Simulation summary

[HSE06] BrCl (C2/m, monoclinic): theoretical band gap = 2.78 eV
[HSE06] BeBC3N3 (R3m, rhombohedral): theoretical band gap = 2.93 eV
[DD-r2SCANH with spin-orbit coupling] LiBrCl2 (C2/m, monoclinic): theoretical band gap = 3.71 eV
[an optimally tuned hybrid with spin-orbit coupling] Ra2SnO4 (I4/mmm, tetragonal): theoretical band gap = 4.48 eV
[r²SCAN] SrAuGe3 (I4mm, tetragonal): theoretical band gap = 0.00 eV
[HSE06] MnSbTe2I (P3m1, trigonal): theoretical band gap = 1.19 eV
[HSE06] KNaCl2 (P4/mmm, tetragonal): theoretical band gap = 6.19 eV
[r2SCAN+rVV10] PNS (I2_12_12_1, orthorhombic): theoretical band gap = 2.81 eV
[G0W0 with spin-orbit coupling] InAsF6 (R-3, rhombohedral): theoretical band gap = 7.06 eV
[DD-r2SCANH with spin-orbit coupling] SrCu2O2 (I41/amd): theoretical band gap = 3.57 eV; vs measured: band gap = 3.3 eV (tetragonal, direct)
[HSE06] CsNaV2O6 (C2/c, monoclinic): theoretical band gap = 4.80 eV
[HSE06] TbOBr (R-3m) (remark: 4f levels left out): theoretical band gap = 4.83 eV
[GW (G0W0 from r2SCAN)] Na2O2 (P-62m): theoretical band gap = 5.99 eV
[HSE06] CsRbGe2Br6 (R3): theoretical band gap = 1.97 eV
[HSE06] MgCd3O4 (Pmn2_1, orthorhombic): theoretical band gap = 1.94 eV
[DD-RSH-CAM with spin-orbit coupling] BaSnS2 (Cc, monoclinic): theoretical band gap = 2.49 eV; vs measured: BaSnS2 (monoclinic, P21/c): band gap = 2.4 eV
[HSE06] Y2O2S (P6_3/mmc, hexagonal): theoretical band gap = 4.01 eV; vs measured: Y2O2S (P-3m1): band gap = 4.8 eV
[r2SCAN+rVV10] YTe2S (Cmcm): theoretical band gap = 0.00 eV
[r²SCAN] SrPt2Zn3 (P6/mmm, hexagonal): theoretical band gap = 0.00 eV
[HSE06] Ba2TiO4 (Cmcm, orthorhombic): theoretical band gap = 3.63 eV
[DD-r2SCANH with spin-orbit coupling] K2CuAs (Cmcm, orthorhombic): theoretical band gap = 2.26 eV
[r²SCAN] AcHfO3 (Pm-3m, cubic): theoretical band gap = 0.00 eV
[HSE06] Sr2PI (R-3m, rhombohedral): theoretical band gap = 2.26 eV
[PBEsol] AlB2-type MoB2: theoretical band gap = 0.00 eV; vs measured: band gap = 0 eV (hexagonal, metallic, no gap)
[GW (G0W0 from r2SCAN)] Na2CoAlO4 (P2/m, monoclinic), start: r²SCAN: theoretical band gap = 3.35 eV
[HSE06] wolframite-type ScTaO4: theoretical band gap = 5.84 eV
[HSE06] Bi4HgS2I2 (C2/m): theoretical band gap = 1.48 eV
[HSE06] NaHoS2 (R-3m, rhombohedral) (remark: 4f levels left out): theoretical band gap = 3.10 eV
[DD-r2SCANH with spin-orbit coupling] Sb2TeS2 (P21/c): theoretical band gap = 1.50 eV
[G0W0 with spin-orbit coupling] BiTeO3F (P2_1, monoclinic): theoretical band gap = 4.46 eV
[HSE06+D3] SnS (Pnma, orthorhombic): theoretical band gap = 0.95 eV; vs measured: band gap = 1.09 eV (Pnma)
[HSE06] Tl2TeBr6 (Fm-3m, cubic): theoretical band gap = 2.34 eV; vs measured: Tl2TeBr6 (P4/mnc): optical gap = 2.06 eV (optical)